We ran DFT-r2SCAN on C₅H₅BrClN (Pca2₁, no. 29) (under an applied pressure of 0.5 GPa) and found that its calculated min. direct gap is 3.099 eV. When MgH₁₂TeO₉ (R3, no. 146) is calculated with evGW0@r²SCAN, the calculated min. direct gap is 7.280 eV. We ran AM05 on NaAuO₂ (sodium aurate) (Cmcm, no. 63) (+1% [010] uniaxial strain) and found that its calculated min. direct gap is 1.379 eV. When Cs₂TiF₂I₄ (C2/m, no. 12) (in the Cs₂TiF₂Br₄ lattice) is calculated with DFT-r2SCAN, the calculated min. direct gap is 0.783 eV. We ran DFT-r2SCAN on Ca4SbSe2Cl (I4/mmm) (on the lattice of Ca4AsSe2Cl) and found that its calculated min. direct gap is 1.416 eV. We ran DFT (LDA) on ScZrNO₂ (I2₁2₁2₁, no. 24) and found that its calculated min. direct gap is 2.447 eV. We ran HSEsol on RbTaBr₆ (R3̄m, no. 166) (in the RbTaCl₆ lattice) and found that its calculated min. direct gap is 2.761 eV. We ran DFT (LDA) on AgC₆F₅ (pentafluorophenylsilver) (Cmcm, no. 63) and found that its calculated min. direct gap is 3.333 eV. We ran GW (G0W0@PBEsol) on 2H-copper aluminum oxide (+0.8% [112̄0] uniaxial strain) and found that its calculated min. direct gap is 3.162 eV. When trigonal GST-147 (sheared by +1.5% between the [0001] and [11̄00] axes) is calculated with rev-vdW-DF2 (remark: doubtful: the gap is so narrow that the bands may be crossed or inverted), the calculated min. direct gap is 0.100 eV. When PbMgSn3Se2Te3 (Amm2) (-0.5% biaxial strain in the (001) plane) is calculated with DFT-HSE06, the calculated min. direct gap is 0.547 eV. We ran DFT-HSE06 on SrO2 (Pa-3) and found that its calculated min. direct gap is 5.217 eV and its m_h* (harmonic average over directions) is 1.624 mₑ. We ran evGW@r²SCAN on Ag₂O₃ (silver(III) oxide) (Fdd2, no. 43) (biaxially strained by +1% in the (100) plane) and found that its calculated min. direct gap is 1.633 eV. When ordered Mg₀.₅Cd₀.₅Se (Amm2, no. 38) (biaxially strained by +1% in the (100) plane) is calculated with DFT-r2SCAN, the calculated min. direct gap is 1.878 eV. When ordered In₂Al₀.₅Ga₂.₅As₄Bi (C2, no. 5) is calculated with B3LYP (remark: doubtful: the k-mesh, or the interpolation on it, may be too coarse), the calculated min. direct gap is 0.308 eV. We ran HSE06+D3(BJ) on ZnAs2F12 (P-1) (at 1.5 GPa) and found that its calculated min. direct gap is 7.024 eV. When In7GaTe3Se5 (P3m1) (-1.5% biaxial strain in the (0001) plane) is calculated with HSE06+D3, the calculated min. direct gap is 0.845 eV, the elastic strain energy is 3.642 meV atom⁻¹ and the average in-plane stress (tensile positive) is -1.191 GPa. When N (nitrogen) (C222₁, no. 20) (under an applied pressure of 0.5 GPa) is calculated with rev-vdW-DF2, the calculated min. direct gap is 7.101 eV. In the lab, N2 (Pa-3) shows an optical gap of 8.5 eV (film, 6 K, VUV absorption). When AlHf₂NbO₈ (I4̄m2, no. 119) (biaxially strained by -2.4% in the (001) plane) is calculated with AM05, the calculated min. direct gap is 2.433 eV. When NaInGa₄Se₈ (P4̄2m, no. 111) (in the CuInGa₄Se₈ lattice) is calculated with DFT-HSE06, the calculated min. direct gap is 1.851 eV. We ran r²SCANh on CdGeI4 (C2/m) (at 8 GPa) and found that its calculated min. direct gap is 2.505 eV. We ran DFT-r2SCAN on ordered Si₀.₂Ge₀.₈ (R3̄m, no. 166) (under an applied pressure of 3 GPa) and found that its calculated min. direct gap is 0.685 eV. As measured, Si0.2Ge0.8 (hexagonal (lonsdaleite, 2H) random alloy, P63/mmc) has a band gap of 0.57 eV (nanostructure, 4 K, photoluminescence). When CsPo (Pbam) (+3% biaxial strain in the (001) plane) is calculated with DD-r²SCANH, the calculated min. direct gap is 1.662 eV. When Bi4STe5 (Cm) is calculated with HSE06+D3(BJ), the calculated min. direct gap is 0.887 eV.